formula; symmetry; case; method; remark; result; lab value
Sc4InN5; Immm; -; PBEsol; -; incompressibility 206 GPa; -
Pb2SeS; P4/mmm; (110) surface, 6.1 Å film; PBEsol; -; calculated energy band gap 1.39 eV; bulk PbS0.5Se0.5 (alloy, Fm-3m): band gap 0.33 eV (300 K)
Sc4AlN5(100) surface; C2/m; 18.0 Å slab; PBEsol; -; E_surf 3.60 J m-2; -
NaAgSc2Te4; P4/mmm; -; MS2; doubtful: it includes the strain energy of another functional's geometry; formation energy per atom -0.88 eV/atom; -
rock-salt YN; Fm-3m; (001) surface, 7.3 Å film; SCAN; -; ionisation energy 3.29 eV; -
zinc-blende aluminum phosphide; F-43m; neutral aluminum vacancy defect, periodic cell with 32 atoms; PBEsol; doubtful: the moment doesn't fit the electron count, so bands are partly filled on this k-mesh; "calculated width of the largest electronic gap close to E_F 1.064 eV; calculated E_gap (HOMO-LUMO) 0.000 eV"; undoped AlP (F-43m): band gap 2.45 eV (300 K, indirect)
CaAl2PbSi(11-20) surface; P3m1; 4.3 Å slab; LDA; -; ionisation energy 4.48 eV; -
Co (cobalt); Fm-3m; (111) face, 12.0 Å slab; PBEsol; -; electron work function 5.16 eV; Co (fcc, Fm-3m): work function 5 eV